Calculated properties

Q: What does GFN1-xTB (tight binding) give for AsB4NP2 (No. 38) (at 4 GPa)?
A: The theoretical band gap is 0.7 eV.

In experiments on unstrained TiO2 (rutile, P42/mnm), the band gap is 3.05 eV (298 K).
Task: estimate the DFT-HSE06 result for rutile titania (No. 136) (+3% biaxial strain in the (110) plane).
Answer: theoretical band gap 3.3 eV

Q: What does DFT-r2SCAN give for Ca4Sc2Mn2O11 (P4/mmm) (on the lattice of Ca4Al2Mn2O11)?
A: The theoretical band gap is 1.1 eV.

Q: What does WC give for AlIn2P3 (No. 156) (+1.6% uniaxial strain along [0001])?
A: The theoretical band gap is 0.8 eV.

Task: estimate the HSE06@PBE result for Al3As2Ga3Sb4 (No. 8) (-2.4% biaxial strain in the (100) plane).
Answer: theoretical band gap 0.8 eV

Q: What does DFT-PBE give for O5SnW (No. 6) (at 4 GPa)?
A: The theoretical band gap is 0.5 eV.

Q: What does PBE0@PBE give for NaOTl (No. 186) (+1% biaxial strain in the (0001) plane)?
A: The theoretical band gap is 2.4 eV.

In experiments on unstrained AlAs (F-43m), the band gap is 2.16 eV.
Task: estimate the GW (G0W0 from PBEsol) result for B3 aluminum arsenide (-0.8% biaxial strain in the (110) plane).
Answer: theoretical band gap 1.9 eV

Task: estimate the DFT-PBE result for ordered Fe2As0.5P0.5 (No. 11) (spins ferromagnetic).
Answer: theoretical band gap 0.0 eV

Q: What does HSE06@PBE give for AlAsGaP (No. 8) (-1.5% uniaxial strain along [100])?
A: The theoretical band gap is 2.0 eV.

Experiment gives GeTe (R3m) an optical gap of 0.8 eV (crystalline, approximate absorption edge, probably Burstein-shifted above the true gap).
Task: estimate the DFT-HSE06 result for alpha-germanium monotelluride (No. 160).
Answer: theoretical band gap 0.8 eV

In the lab, GaS (3-layer polytype, R-3m) shows a band gap of 2.55 eV (film, room-temperature photoluminescence).
Q: What does PBE+D4 give for GaS (gallium(II) sulfide) (No. 166)?
A: The theoretical band gap is 1.4 eV.